Calculated properties

Formula, Space group, Case, Theory, Remark, Result, experimental value
Br8 F1 N1 Tl12, "P4/m, tetragonal", -, GGA-PBE, -, hole effective mass (harmonic mean over directions) 0.452 m_e, -
gallium phosphide (GaP), -, -, PET-MAD-S 1.6 (machine-learned potential), -, "shear modulus (VRH average) 49.70 GPa; Hill-averaged Young's modulus 123.0 GPa; total-energy difference E − E_Pa-3 -186.3 meV atom⁻¹; ν_VRH 0.237; theoretical Vickers hardness (Hv, empirical model) 7.505 GPa; polycrystalline P-wave velocity 5.909 km s⁻¹", "shear modulus = 55.3 GPa (isotropic average of measured elastic constants), Young's modulus = 140 GPa, Poisson's ratio = 0.305 (298 K), Knoop hardness = 945 kgf/mm² (zincblende), longitudinal speed of sound = 6.32 km/s (298 K)"
C1 Hf5 N4, "R-3m, rhombohedral", -, r²SCAN, -, density of states within about 0.2 eV of the Fermi energy 0.294 states/eV per atom, -
Hf1 N3 Nb1 Ti1, "Imm2, orthorhombic", -, GGA-PBEsol, -, density of states within about 0.2 eV of the Fermi energy 0.363 states/eV per atom, -
K2WO4, C2/m, -, PET-OMAD-S (machine-learned potential), without LO-TO splitting, maximum zone-center phonon frequency (no LO-TO splitting) 916 cm-1, "highest zone-centre phonon = 927 cm⁻¹ (powder, Raman spectroscopy)"
Co4 Ge4 Sr1 Zr1, "C2/m, monoclinic", +0.75% biaxial strain in the (010) plane, GGA-PBE, -, density of states within about 0.2 eV of the Fermi energy 0.649 states/eV per atom, -
Gd1 Li1 O1 S1, "P4/nmm, tetragonal", -, GGA-PBE, -, enthalpy of formation -2.43 eV atom⁻¹, -
As1 B1 In1 Sb1, "Pm, monoclinic", -, GGA-PBEsol, -, volume 22.6 Å³ per atom, -